- BiSbTe₂ (P3m1): r2SCAN+rVV10 mean atomic volume 34.4 Å3/atom
- MgTi₂O₅ (C2/c): r2SCAN+U mean atomic volume 10.6 Å3/atom [experimental value: MgTi2O5 (Cmcm): volume 11.37 Å³/atom (diffraction)]
- Zr₃AsTe₃ (P3m1): r2SCAN+rVV10 mean atomic volume 25.8 Å3/atom
- Sc₈N₇ (Fm-3m): DFT-r2SCAN mean atomic volume 12.2 Å3/atom
- Ca(NH2)2 (P21/c): r2SCAN+rVV10 mean atomic volume 9.4 Å3/atom
- KAgMg₂F₆ (P4/mmm): DFT-r2SCAN mean atomic volume 12.3 Å3/atom
- Sc₁₆Al₄₇Si (I4/mmm): DFT-r2SCAN mean atomic volume 17.0 Å3/atom
- Pb₂IBrF₂ (P4mm): optB86b-vdW mean atomic volume 24.2 Å3/atom
- MgZnSi₂P₄ (I-4): DFT-r2SCAN mean atomic volume 19.9 Å3/atom
- 1T-TaTe2 (P-3m1), no spin: r2SCAN+D4 mean atomic volume 27.8 Å3/atom [experimental value: TaTe2 (C2/m): volume 26.32 Å³/atom (diffraction)]
- TiSn₂O₄ (P4₂/mbc): DFT-r2SCAN mean atomic volume 15.4 Å3/atom
- LiSc₃₂N₃₂ (P-43m), ISPIN = 1: DFT-r2SCAN mean atomic volume 11.3 Å3/atom
- Hf2TiSi2 (P4/mbm): DFT-r2SCAN mean atomic volume 17.2 Å3/atom
- Ti8C3N (R-3m): DFT-r2SCAN mean atomic volume 13.2 Å3/atom
- FeAs (P6₃/mmc): DFT-r2SCAN mean atomic volume 15.1 Å3/atom [experimental value: FeAs (Pnma): volume 13.82 Å³/atom (diffraction)]
- rhombohedral perovskite BiAlO₃: rev-vdW-DF2 mean atomic volume 11.2 Å3/atom
- Mg₂SnSi(SO₄)₆ (R3): r2SCANh mean atomic volume 12.3 Å3/atom
- LiSrBS3 (Pnma): r2SCAN+rVV10 mean atomic volume 19.9 Å3/atom [experimental value: volume 20.16 Å³/atom (diffraction)]
- Ti₂ReZn (Fm-3m): DFT-r2SCAN mean atomic volume 15.1 Å3/atom
- Mg₂₄Zn₈Te₃₁S (R3m): HSEsol mean atomic volume 31.5 Å3/atom
- Ba₁₆Zr₃Ti₁₂ReO₄₈ (R3m): DFT-r2SCAN mean atomic volume 13.4 Å3/atom
- Tm₁₃In₂ (P-1): DFT-r2SCAN mean atomic volume 29.1 Å3/atom
- Cu₃Sn (Pmmn): BEEF-vdW mean atomic volume 15.0 Å3/atom [experimental value: volume 14.05 Å³/atom (diffraction)]
- K₁₇Be₄As₈ (R-3m), ISPIN = 1: HSE06+D3 mean atomic volume 31.4 Å3/atom